Task: estimate the DFT (PBEsol) result for half-Heusler CoGeV.
Answer: bulk modulus 196 GPa

Task: estimate the HSE06 hybrid DFT result for Cd2HgMg2SeTe4 in Cm.
Answer: volume 33 Å³/atom

Q: What does DFT (PBEsol) give for magnesium orthogermanate in Imma (+2% uniaxial strain parallel to [001])?
A: The lowest optical phonon at the zone centre (negative if imaginary) is 149.5 cm⁻¹.

Q: What does HSE06 hybrid DFT give for Ga4Al2Sb3As3 in P-4m2?
A: The computed smallest direct gap is 0.925 eV.

Task: estimate the DFT (PBEsol) result for AsLa2Te in C2/m.
Answer: volume 31 Å³/atom

Q: What does optB88-vdW give for Nb2W3Ta4 in P-3m1?
A: The density of states within about 0.2 eV of the Fermi level is 0.936 states/eV per atom.

Q: What does r2SCAN+D3(BJ) give for BaScAgSe3 in Cmcm?
A: The mean electron effective mass is 0.81 m_e.

Task: estimate the GW (G0W0 from r2SCAN) result for KNaTe2Zn in I-4m2.
Answer: computed smallest direct gap 2.288 eV

Task: estimate the LDA+SOC result for CHfTeZr in P6_3mc.
Answer: density of states within about 0.2 eV of the Fermi level 0.241 states/eV per atom

Task: estimate the HSE06+D3(BJ) result for NbS2Se2Sn in P-6m2.
Answer: density of states within about 0.2 eV of the Fermi level 0.440 states/eV per atom

Task: estimate the HSE06 hybrid DFT result for C54 Al2Ru (+1.5% uniaxial strain parallel to [010]).
Answer: lattice constant a 4.682 Å, lattice constant b 8.085 Å, lattice constant c 8.725 Å, density 6.235 g/cm³, mean distance to the nearest neighbour 2.556 Å and shortest distance from Al to its first shell of neighbours 2.556 Å
Experiment gives Al2Ru (Fddd) a = 4.715 Å (on the paper's own axes). Experiment gives unstrained Al2Ru (Fddd) a density of 6.206 g/cm³ (X-ray).

Task: estimate the PBEsol+SOC result for Sc3CoIn2 in P4/mmm.
Answer: net magnetic moment 0.1 μB/atom

Q: What does HSE06 hybrid DFT give for CaAg4P2 in Cmmm (at 2.5 GPa)?
A: The volume is 18 Å³/atom.

Task: estimate the PET-OMAD-S (machine-learned potential) result for Cd2Pb2S3Se in R-3m.
Answer: volume 23 Å³/atom

Task: estimate the vdW-DF3-opt1 result for C4Hf2NbTa in Pmm2.
Answer: density of states within about 0.2 eV of the Fermi level 0.292 states/eV per atom

Q: What does r2SCAN meta-GGA give for STeY2 in P6_3/mmc?
A: The density of states within about 0.2 eV of the Fermi level is 0.273 states/eV per atom.

Task: estimate the HSE06+D3 result for Au2N2C2SO in Pm.
Answer: volume 19 Å³/atom

Q: What does DSH give for K4PdPtS4 in Cm?
A: The computed band gap is 3.0 eV.

Task: estimate the MACE-MPA-0 (machine-learned potential) result for BeZn2SeTe2 in P63mc (remark: without LO-TO splitting).
Answer: highest zone-center phonon frequency 482 cm-1

Task: estimate the r2SCAN meta-GGA result for AgAuHfZn in F-43m (in the unit cell of HfAuCuZn).
Answer: lowest optical phonon at the zone centre (negative if imaginary) 121.5 cm⁻¹

Task: estimate the PET-OMAD-S (machine-learned potential) result for AsLa2Se in Pmmn.
Answer: shear modulus (Hill average) 18.58 GPa, Young's modulus (Hill average) 51.26 GPa, Poisson's ratio (Hill average) 0.379, longitudinal speed of sound in a polycrystal 3.877 km/s, transverse speed of sound in a polycrystal 1.711 km/s and elastic Debye temperature 188.8 K

Task: estimate the DFT (PBEsol) result for Cl6CsInK2 in R-3.
Answer: bulk modulus 16 GPa

Q: What does r2SCAN meta-GGA give for Cu4InSr in F-43m?
A: The volume is 17 Å³/atom.

Task: estimate the HSE06 hybrid DFT result for AuCuIn2Se4 in I-4.
Answer: volume 26 Å³/atom